DFT results

When Mn4Se3S (P-43m) is calculated with GAM (remark: not the ground state), the max. atomic spin moment ms is 4.518 Bohr magnetons. When P2O3 (Cmc2_1, #36) is calculated with DFT-r2SCAN, the mass density is 2.342 g/cc, the average nearest-neighbour interatomic distance is 1.628 Å, the cell length a is 13.27 Å, the lattice parameter b is 5.249 Å, the lattice parameter c is 4.477 Å and the average distance from the P site to its 4 nearest neighbors is 1.975 Å. Measurements on P2O3 (monoclinic, P21/m) find a density of 2.135 g/cm³. We ran r2SCAN50 on ZnCd2SSe2 (Cmc2_1, #36) and found that its calculated minimum direct band gap is 4.497 eV. We ran rev-vdW-DF2 on WSe2 (P-6m2, #187) ((0001) plane strained biaxially by -3%) and found that its orientationally averaged effective hole mass (harmonic average) is 0.656 m0, its strain energy Es is 28.14 meV/atom and its ⟨σ∥⟩ (tension positive) is -7.373 GPa. Experimentally, WSe2 (1H monolayer, P63/mmc) has a hole mass of 0.4 m_e (monolayer, doped, scanning SET compressibility). When NiPdYBaO5 (P4mm, #99) (P = 2.5 GPa) is calculated with DFT-r2SCAN, the cell length a is 3.894 Å, the lattice parameter c is 7.500 Å, the mass density is 6.883 g/cc, the average nearest-neighbour interatomic distance is 2.087 Å, the shortest Ba–X distance (X in the first shell) is 2.755 Å and the maximum first-shell bond length around barium is 2.969 Å. We ran DFT-r2SCAN on Ca3TaO6 (C2/m) (+4.5% biaxial strain in the (100) plane, other dimensions held) and found that its average nearest-neighbour interatomic distance is 2.138 Å, its shortest Ca–X distance (X in the first shell) is 2.418 Å and its maximum first-shell bond length around calcium is 2.457 Å. We ran DFT-HSE06 on Ta2Co3NiSi4 (C222) (remark: doubtful: the cell isn't fully relaxed) and found that its formation energy from the elements is -0.4 eV/atom. We ran vdW-DF3-opt2 on MgPtNiIn (F-43m) (+2% uniaxial strain along [111]) and found that its cell volume per atom is 16 A^3/atom.